WMo2ReS8 (space group Pmm2) | r2SCAN (remark: doubtful: it includes the strain energy of another functional's geometry) | formation energy per atom: -0.79 eV/atom
Ti3S5Se (space group P3m1) | PBE+D3(BJ) | formation energy per atom: -1.38 eV/atom
ScB3N4 (space group Imm2) | LDA (remark: doubtful: it includes the strain energy of another functional's geometry) | formation energy per atom: -0.92 eV/atom
ZrMoN2 (space group P-6m2) | RPBE | formation energy per atom: -0.65 eV/atom
RuNiAg2 (space group P4/mmm) | PET-OMat-S (machine-learned potential) | formation energy per atom: 0.48 eV/atom
Hf3CN2 (space group C2/m), ordered C2/m structure with 50% unlike-atom pairs | PBEsol | formation energy per atom: -1.69 eV/atom
L12 Pt3In | r2SCAN | formation energy per atom: -0.43 eV/atom
ordered PbHf0.5Ti0.5S3 (space group Pmm2) | PET-OMat-S (machine-learned potential) | formation energy per atom: -0.95 eV/atom
ordered In0.25Ga0.75P0.25As0.75 (space group Pmm2) | PET-OMAD-S+D3(BJ) (machine-learned potential) | formation energy per atom: -0.24 eV/atom
ordered In0.125Ga0.625Al0.25As (space group Cm) | rSCAN (remark: doubtful: it includes the strain energy of another functional's geometry) | formation energy per atom: -0.47 eV/atom
Y3Sc2InN6 (space group Cm) | LDA (remark: doubtful: it includes the strain energy of another functional's geometry) | formation energy per atom: -1.78 eV/atom
TiMoNb2Co8 (space group P3m1) | SevenNet-0 (machine-learned potential) | formation energy per atom: -0.20 eV/atom
BaZrS3 (space group P3m1) | PBEsol | formation energy per atom: -1.64 eV/atom
ordered SnZr0.5Ti0.5O3 (space group P4mm) | PBE | formation energy per atom: -2.41 eV/atom
NaCuSe (space group P4/nmm) | r2SCAN | formation energy per atom: -0.72 eV/atom
RuNiSi4 (space group R-3m) | SCAN (remark: doubtful: it includes the strain energy of another functional's geometry) | formation energy per atom: -0.34 eV/atom
NaLaAl2Ge2 (space group Pmm2) | PBEsol | formation energy per atom: -0.34 eV/atom
W2CrO9 (space group P-3m1) | PBEsol | formation energy per atom: -1.88 eV/atom
CsLaSn2S6 (space group P4/mmm) | PBE (remark: doubtful: it includes the strain energy of another functional's geometry) | formation energy per atom: -0.86 eV/atom
rutile TiO2 (space group P42/mnm) | LDA | formation energy per atom: -3.39 eV/atom [observed: formation enthalpy -219 kcal/mol (rutile, 298 K)]
γ-TiCu (space group P4/nmm) | PBEsol | formation energy per atom: -0.14 eV/atom [observed: formation enthalpy -19.2 kJ/mol (powder, high-temperature calorimetry)]
PdNiSi2 (space group Pmc21) | PBE (remark: doubtful: it includes the strain energy of another functional's geometry) | formation energy per atom: -0.50 eV/atom
tetragonal PbTiO3 (space group P4mm) | SevenNet-0 (machine-learned potential) (remark: doubtful: it relaxed to a cell whose proportions differ from the given one's by over 8%) | formation energy per atom: -2.36 eV/atom [observed: formation enthalpy -1195 kJ/mol, or -2.4765 eV/atom (298 K)]
MoNbCN (space group R3m) | MACE-MPA-0 (machine-learned potential) | formation energy per atom: -0.46 eV/atom
Mg4As2O9 (space group P-3), ordered P-3 structure with 25% unlike-atom pairs | PBE | formation energy per atom: -1.72 eV/atom
LiYZnP2 (space group Pmmm) | LAK (remark: doubtful: it includes the strain energy of another functional's geometry) | formation energy per atom: -0.72 eV/atom
TeMoO6 (space group P4/mbm) | r2SCAN | formation energy per atom: -1.42 eV/atom
AgInAsCl (space group R3m) | PBEsol | formation energy per atom: -0.29 eV/atom
InBPSb (space group Pmm2) | LDA | formation energy per atom: 0.17 eV/atom
Nb4CN3 (space group P3m1) | PBE (remark: doubtful: it includes the strain energy of another functional's geometry) | formation energy per atom: -1.02 eV/atom
TaWMoN3 (space group P3m1) | PBEsol (remark: doubtful: it includes the strain energy of another functional's geometry) | formation energy per atom: -0.68 eV/atom
AlSbO2Se2 (space group Cmmm) | PBEsol | formation energy per atom: -1.00 eV/atom